DFT results

- S4 Te2 Zr3 (P3m1, #156), -3% biaxial strain parallel to (0001): LDA (VWN) D(E) averaged from about 0.2 eV below to about 0.2 eV above EF 0.286 states/eV per atom
- Cl6 Rb1 Sn2 Tl1 (R3, #146): GGA-PBEsol direction-averaged hole mass mh (harmonic mean) 0.534 m_e, Voigt–Reuss–Hill shear modulus 2.70 GPa, aggregate Young's modulus Y (VRH) 7.54 GPa, single-crystal elastic constant C11 20.10 GPa, single-crystal elastic constant C12 15.50 GPa
- cubic BaSi2, -1% biaxial strain parallel to (111): SG4 mean atomic volume 24.0 A^3/atom [expt.: unstrained BaSi2 (P-3m1): volume = 25.20 Å³/atom (diffraction)]
- Sn2 Ti1 Zr5 (I4/mmm, #139), +3% shear, axes [001] and [110]: HSE06 hybrid DFT calculated electronic band gap 0.00 eV
- WNbGeSi3 (Cm): GGA-PBEsol bulk modulus K 197 GPa
- zircon-type LuVO4 (I41/amd, #141): r2SCAN meta-GGA (remark: without LO-TO splitting) highest Γ-point phonon frequency 922 cm^-1 [expt.: highest zone-centre phonon = 899 cm⁻¹ (Raman)]
- Mg1 Pb2 S4 Sn1 (P2/m, #10): GGA-PBEsol (remark: without LO-TO splitting) highest Γ-point phonon frequency 242 cm^-1
- RbCO3 (R-3c), -3.6% biaxial strain in the (11-20) plane: GGA-PBEsol (remark: doubtful: the result may have an error that comes from the set-up or the analysis; without LO-TO splitting) highest Γ-point phonon frequency 1440 cm^-1